Computed values

According to PBE, TaWCSi (R3m) has a mass per unit volume of 12.29 g/cm³, a nearest-neighbor distance averaged over all atoms of 2.280 angstrom, a unit cell dimension a of 3.107 angstrom, a lattice parameter c of 19.64 angstrom and an average distance from the W site to its 3 nearest neighbors of 2.113 angstrom.

According to PET-MAD-S 1.6+D3(BJ) (machine-learned potential), a 2D slab of W₂MoS₄Se₂ (biaxial strain ε∥ = +1%) has a strain energy per atom of 3.199 meV atom⁻¹ and an average in-plane stress σ2D (+ tensile, − compressive) of 1.692 N/m.

According to rSCAN, ZrSiSe₄ (P4̄m2) (at 2 GPa) has a D(E) averaged from about 0.2 eV below to about 0.2 eV above EF of 0.158 states/eV per atom.

According to PET-MAD-S 1.6 (machine-learned potential), Zn₂SeTe (P3m1) has an elastic modulus C44 of 21.69 GPa.

According to PBE, SnSiO₄ (P6₃mc) (with the lattice vectors of SiGeO₄) has a calculated Eg (direct) of 4.268 eV.

At the PW91 level, the lithium barium arsenide LiBaAs (P6̄m2) shows a calculated E_gap of 0.64 eV.

At the PET-OMat-S (machine-learned potential) level, CuPt-ordered In2AsSb (R3m) (remark: without LO-TO splitting) shows an ω_max(Γ) of 191 cm-1.

According to PBE, cubic sodium sulfide has a unit cell dimension a of 6.561 angstrom, a mass per unit volume of 1.835 g/cm³, a nearest-neighbor distance averaged over all atoms of 2.841 angstrom and a d_min(Na–any atom) of 2.841 angstrom. Measurements on Na2S (Fm-3m) find a = 6.539 Å (antifluorite) and a density of 1.86 g/cm³ (printed as specific gravity).

According to PBEsol, the barium yttrium tantalum fluoride Ba₂YTaF₁₂ (C222) (uniaxial [010] strain of -2%) has a strain energy per atom of 0.812 meV atom⁻¹ and an axial stress under uniaxial loading (tensile positive) of -0.739 GPa.

At the MACE-MPA-0 (machine-learned potential) level, the Ag-Au-Pb compound AgAuPb₄ (I422) shows a compression modulus of 46 GPa.

According to LDA, PdNiGeSi (Pmc2₁) has a longest center-to-vertex distance in the Si coordination polyhedron of 2.422 angstrom.

According to PBE0@PBE, the gallium aluminum nitride GaAl₇N₈ (P3m1) (at 4.5 GPa) has a calculated E_gap of 5.54 eV.

According to r2SCAN, MoSiAs (P4/nmm) (remark: without LO-TO splitting) has an ω_max(Γ) of 442 cm-1.

According to PBEsol, the magnesium zinc telluride Mg₃Zn₅Te₈ (Pmm2) (Pmm2 configuration, 54% heteroatomic pairs) has a calculated E_gap of 1.44 eV.

At the PBEsol level, W2CoPt (Pmm2) (at 2 GPa) shows a D(E) averaged from about 0.2 eV below to about 0.2 eV above EF of 0.560 states/eV per atom and an avg. Fermi velocity vF of 4.489 10⁵ m/s.

At the PBEsol level, the molybdenum hafnium carbide MoHf₂C₃ (P6₃mc) (uniaxial [112̄0] strain of +4.5%) shows a V/N of 14.2 Å³ per atom.

According to rev-vdW-DF2, the manganese copper phosphide MnCuP (P6̄2m) has a D(E) averaged from about 0.2 eV below to about 0.2 eV above EF of 0.681 states/eV per atom, a spin polarisation near the Fermi level of -3.51 % and a largest atomic spin magnetic moment of 2.512 μ_B.

At the PBEsol level, trigonal Te (P3221) (-0.8% uniaxial strain along [1-100]) shows a wavenumber of the lowest-lying optical phonon at the Brillouin zone centre (negative if imaginary) of 79.25 cm-1.

At the SevenNet-l3i5 (machine-learned potential) level, perovskite lanthanum lutetium oxide shows a V/N of 14.7 Å³ per atom.

According to PBE, the lithium cobalt fluoride LiCoF₄ (P2₁/c) (uniaxial [010] strain of -1%) has a unit cell dimension a of 5.537 angstrom, a lattice parameter b of 4.689 angstrom, a lattice parameter c of 5.680 angstrom, a mass per unit volume of 3.527 g/cm³, a nearest-neighbor distance averaged over all atoms of 1.924 angstrom and a shortest F–X distance (X in the first shell) of 1.839 angstrom. When LiCoF4 (P21/c) is measured, a = 5.447, c = 5.54 Å (Guinier X-ray powder diffraction, on the paper's own axes).

According to PBE, Al₂SeS (Pmn2₁) (uniaxial strain ∥ [001]: +1%, transverse dimensions constant) has a strain energy per atom of 0.491 meV atom⁻¹ and an axial stress under uniaxial loading (tensile positive) of 0.681 GPa.

At the PBE level, In₂Ga₂SeTe₃ (Fmm2) ((001) biaxial strain, ε = -2.25%) shows a V/N of 29.7 Å³ per atom.

According to PBEsol, Ag5CuSn2 (Pmm2) has a longest center-to-vertex distance in the Sn coordination polyhedron of 2.988 angstrom.

At the PBEsol level, Ga₄TeSeS₂ (Ama2) shows a configurational energy (Fmm2 ordering taken as zero) of -5.876 meV atom⁻¹.